Calculated properties

* SiC (carborundum) (space group P-6m2), at 2 GPa: BEEF-vdW average volume per atom 13.8 A^3/atom [lab value: SiC (51-layer polytype, R3m) at ambient pressure: volume 10.34 Å³/atom (diffraction)]
* TaNb3Ga2B2 (space group Cm): r2SCAN average volume per atom 15.1 A^3/atom
* Ta4Pt (space group I4/m): HSE06 average volume per atom 17.4 A^3/atom
* GeMoO4 (space group I41md): PBEsol average volume per atom 10.4 A^3/atom